DFT results

According to revTPSS, GaCu₃Ti₂ [P4/mmm] has a calculated Eg of 0.00 eV. At the hybrid DFT (HSE06) level, cubic Na₃Sb [Fm3̄m] (-0.5% uniaxial strain along [001]) shows a calculated Eg of 1.09 eV. Experimentally, Na3Sb (hexagonal, Na3As type, P63/mmc) has a band gap of 1.1 eV (n-type). At the DFT (r2SCAN) level, MgSeO4 [I-4] (-1.5% biaxial strain in the (001) plane) shows a calculated Eg of 5.01 eV. At the DFT-PBEsol level, Hg₃MgS₂Te₂ [R3m] (+1% biaxial strain in the (0001) plane) shows a calculated Eg of 0.00 eV. According to hybrid DFT (HSE06), AuVNb₂ [Ama2] has a calculated Eg of 0.00 eV. According to DFT (r2SCAN), Ba2AuBi [Fm-3m] has a calculated Eg of 0.74 eV. According to AM05, 2H-SiC [P6₃mc] (+3.6% shear strain between [11-20] and [1-100]) has a calculated Eg of 1.97 eV. In experiments on unstrained SiC (2H, P63mc), the band gap is 3.2 eV. At the hybrid DFT (HSE06) level, Ge₃SnC₄ [Pm] shows a calculated Eg of 0.00 eV. According to PBE0, tetradymite-type Bi₂Te₂Se [R3̄m] has a calculated Eg of 1.19 eV. When it is measured, the band gap is 0.28 eV (kawazulite, rhombohedral tetradymite-type, 295 K, infrared transmission). At the DD-r2SCANH+SOC level, CdS [P4₂/mnm] (-2.4% uniaxial strain along [110]) shows a calculated Eg of 2.81 eV. In experiments on unstrained CdS (phase not stated), the band gap is 2.42 eV (direct, bulk). At the DFT-PBEsol level, rhombohedral Ca3SiO5 [R3m] (+1% uniaxial strain along [0001], other dimensions held) shows a calculated Eg of 3.30 eV. At the LDA+U level, SnCd₂MgO₄ [R3m] (on the lattice of MgCd2ZnO4) shows a calculated Eg of 0.00 eV. At the DFT-PBEsol level, YAgK₂I₆ [R3] shows a calculated Eg of 2.47 eV. According to hybrid DFT (HSE06), Zn₂Cd₂CaTe₅ [R3m] (+0.75% uniaxial strain along [0001]) has a calculated Eg of 1.55 eV. According to hybrid DFT (HSE06), Sr2HgO2Cl2 [C2/m] (-0.5% biaxial strain in the (001) plane) has a calculated Eg of 5.00 eV. At the hybrid DFT (HSE06) level, GaLiBe₂Se₄ [I4̄2m] shows a calculated Eg of 3.45 eV. According to hybrid DFT (HSE06), SnK₂H₆ [P3̄m1] has a calculated Eg of 1.88 eV. According to HLE17, Cu₂InPSe₄ [I4̄2m] has a calculated Eg of 0.47 eV. According to hybrid DFT (HSE06), wurtzite SiGe [P6₃mc] (at 3 GPa) has a calculated Eg of 0.95 eV. When Si0.5Ge0.5 (alloy, amorphous) is measured, the optical gap is 1.43 eV (film, hydrogenated a-Si,Ge:H, about 50 at.% Ge, magnetron sputtered, Tauc plot). According to DFT (r2SCAN), Al₂BP₂As [P3m1] (+0.5% biaxial strain in the (0001) plane) has a calculated Eg of 1.41 eV. According to M06-SX, V₂ScLuO₈ [I4̄m2] has a calculated Eg of 5.04 eV. At the hybrid DFT (HSE06) level, BaScAgS2Se [Cmcm] (at 1 GPa) shows a calculated Eg of 1.95 eV. At the rev-vdW-DF2 level, LaY2Tl3S3TeSe2 [Cm] shows a calculated Eg of 1.38 eV. According to optB86b-vdW, Os₂Se₅ [C2/m] has a calculated Eg of 0.00 eV. According to hybrid DFT (HSE06), ZnAgPd₂ [Fm3̄m] (at 4 GPa) has a calculated Eg of 0.00 eV. According to PBEsol+SOC, GaMoO₄ [Cmmm] has a calculated Eg of 0.00 eV. According to PBEsol+SOC, InCu₂CaS₄ [I4̄2m] has a calculated Eg of 0.00 eV. According to DFT-PBEsol, NaS [Cmce] has a calculated Eg of 1.72 eV. At the DFT (r2SCAN) level, Ru2Si [P-62m] shows a calculated Eg of 0.00 eV. At the DFT-PBEsol level, Au₃PtCa₂ [R3̄m] shows a calculated Eg of 0.00 eV. At the SG4 level, InSeF [C2/m] shows a calculated Eg of 0.99 eV. According to DD-RSH-CAM, La4Ti3O12 [R-3] has a calculated Eg of 5.65 eV. In the lab, it shows a band gap of 3.9 eV (powder, diffuse reflectance).